Computed values

Within PET-MAD-S 1.6+D3(BJ) (machine-learned potential), the (111) surface of cubic F2Sr (Fm-3m) (13.3 Å film) is found to have a surface energy γ of 0.5 J m⁻². Experimentally, it has a surface energy of 0.42 J/m² (single crystal, (111) face, cleavage).

Within GGA-PBEsol, the (11-20) surface of AgAl (R-3m) (13.3 Å film) is found to have a D(E) averaged from about 0.2 eV below to about 0.2 eV above E_F of 0.401 states/eV per atom.

Within GGA-PBEsol, a film with its surfaces parallel to the (001) planes of O2Ti (about 14 Å thick) is found to have an E_vac − E_VBM of 6.6 eV.

Within MACE-MPA-0 (machine-learned potential), CaMgF4 (P4/mmm) is found to have a V/N of 12 A^3/atom.

P incorporated on the O sublattice in HfO4Zn2 (I41/amd) (1 in 16) was studied in DFT-LDA (remark: doubtful), where its net μ_spin per cell equals 0.333 Bohr magnetons and its highest spin magnetic moment among all atomic sites equals 0.181 Bohr magnetons.

MoRu (Pm-3m) was studied in DFT-LDA, where its net magnetization equals 0.0 μB per atom.

O14SnTi3Y4 (R-3m) was studied in r2SCAN meta-GGA, where its V/N equals 12 A^3/atom.

Within GGA-PBE, Ge incorporated on the Fe sublattice in rhombohedral BiFeO3 (1 in 6) is found to have a cell length a of 5.631 Å, a lattice parameter c of 13.98 Å, an average distance from the impurity site to the 6 nearest atoms of 1.960 Å and a change in average atomic volume of 0.163 %.

Ag3CuIn4S8 (Pm) was studied in SevenNet-0+D3(BJ) (machine-learned potential), where its highest zone-center phonon frequency of the computed cell equals 328.7 cm-1 and its E_mix (ref. AgInS2 and CuInS2, both Ama2) equals 5.900 meV per atom.

Within PBE+D3(BJ), NbS4V (Pm) is found to have a V/N of 17 A^3/atom.

Within r2SCAN meta-GGA, a 2D slab of MoS4Se2W2 is found to have an E_vac − E_CBM of 4.0 eV.

Within MACE-MPA-0 (machine-learned potential), O6RuSr2Zr (C2/m) is found to have an E_form of -2.6 eV/atom.

Within r2SCAN+D3(BJ), GeS2 (P42/nmc) is found to have a hole effective mass (harmonic mean over directions) of 1.167 m0.

The (001) surface of AlN3Sc2 (Cmcm) (6.5 Å film) was studied in LAK, where its E_vac − E_CBM equals 2.4 eV.

The (11-20) surface of rhombohedral Sb (R-3m) (4.4 Å film) was studied in GGA-PBEsol, where its D(E) averaged from about 0.2 eV below to about 0.2 eV above E_F equals 0.306 states/eV per atom.

Ge2Sn (P-3m1) was studied in GGA-PBE (remark: doubtful), where its D(E) averaged from about 0.4 eV below to about 0.4 eV above E_F equals 0.089 states/eV per atom.

Within HSE06@PBE, ordered WSe1.5Te0.5 (C2/m) is found to have a calculated minimum vertical band gap of 1.700 eV.

Within PBE+D3(BJ), a 2D slab of h-GaTe (4 layers) is found to have a mean nearest-neighbor separation of 2.564 Å, a thickness between the outermost atoms of 30.10 Å and an average interlayer spacing of 8.359 Å.

Within GGA-PBEsol, zinc-blende ZnS (F-43m) is found to have a cell length a of 5.361 Å. Experimentally, it has a = 5.4 Å (sphalerite 3C, cubic cell).

Within r2SCAN meta-GGA, the (001) surface of NiPdSi2 (P21/m) (11.9 Å film) is found to have a work function Φ of 4.6 eV.

HfO6Pb2Zr (I4/m) was studied in mBJ, where its CBM effective mass equals 0.37 m0.

O4Pb3Sn (I4mm) was studied in GLLB-SC, where its calculated energy band gap equals 2.0 eV.

phenacite-type Ge3N4 was studied in GGA-PBEsol, where its cell length a equals 8.050 Å and its lattice parameter c equals 3.082 Å. Measurements on Ge3N4 (P63/m) find a = 8.038, c = 3.074 Å (powder).

Within r2SCAN+rVV10, the (100) surface of O2Zr (Pca21) (13.3 Å film) is found to have a calculated energy band gap of 4.0 eV. Experimentally, bulk O2Zr (phase not stated) has a band gap of 5.8 eV.

The (100) surface of MnP-type IrSi (Pnma) (11.1 Å film) was studied in GGA-PBEsol, where its D(E) averaged from about 0.2 eV below to about 0.2 eV above E_F equals 0.626 states/eV per atom.

Within DFT-LDA, a neutral Se self-interstitial in ordered ZnSe0.5Te0.5 (P3m1) (36-atom cell, from the pure elements) (remark: doubtful: it includes the strain energy of another functional's geometry) is found to have a ΔE_f of 0.8 eV.

Within rSCAN, the (11-20) surface of ordered MgS0.6Se0.4 (R3m) (6.2 Å film) is found to have a calculated minimum vertical band gap of 3.372 eV.

Within LDA (VWN), ZrTi2 (P-6m2) is found to have a D(E) averaged from about 0.4 eV below to about 0.4 eV above E_F of 1.266 states/eV per atom.

A sheet of epsilon-InSe (P-6m2) (2 layers) was studied in PBE+D3(BJ), where its E_vac − E_VBM equals 5.6 eV.

CaCl2 (Fm-3m) was studied in GGA-PBE, where its V/N equals 26 A^3/atom. Experimentally, CaCl2 (Pnnm) has a volume of 28.09 Å³/atom (diffraction).

Within r2SCAN+D3(BJ), P incorporated on the As sublattice in thortveitite-type As2Mg2O7 (1 in 6) (remark: doubtful: it includes the strain energy of another functional's geometry) is found to have an energy of substitution of -3.9 eV.

Within GGA-PBE, the (010) surface of Cl2Ni3P2 (C2/m) (4.7 Å film) is found to have a work function Φ of 4.9 eV.